Within r²SCAN, ordered Sc0.5In0.5N in P3m1, no. 156 is found to have a calculated band-gap energy of 1.51 eV. LiI in Fm-3m was studied in LDA, where its V/N equals 24.5 Å^3/atom. In experiments on it, the volume is 27.00 Å³/atom (diffraction).